Benchmark for Be2Y2SiO7 (P-421m)

### Lattice constant a
| source | value | notes |
|---|---|---|
| r2SCAN meta-GGA | 7.285 Å | calculated |
| HSE06 hybrid DFT | 7.273 Å | calculated |
| measured | 7.283 Å | X-ray diffraction |

### Lattice constant c
| source | value | notes |
|---|---|---|
| HSE06 hybrid DFT | 4.75 Å | calculated |
| r2SCAN meta-GGA | 4.753 Å | calculated |
| measured | 4.755 Å | X-ray diffraction |

### Density
| source | value | notes |
|---|---|---|
| HSE06 hybrid DFT | 4.44 g/cm³ | calculated |
| DFT-LDA | 4.59 g/cm³ | calculated |
| r2SCAN meta-GGA | 4.42 g/cm³ | calculated |
| measured | 4280 kg/m³, or 4.28 g/cm³ | - |

### Volume
| source | value | notes |
|---|---|---|
| DFT (PBEsol) | 10.42 Å³/atom | calculated |
| HSE06 hybrid DFT | 10.47 Å³/atom | calculated |
| r2SCAN+D3(BJ) | 10.41 Å³/atom | calculated |
| SevenNet-0 (machine-learned potential) | 10.8 Å³/atom | calculated |
| DFT-LDA | 10.12 Å³/atom | calculated |
| r2SCAN meta-GGA | 10.51 Å³/atom | calculated |
| measured | 10.50 Å³/atom | diffraction |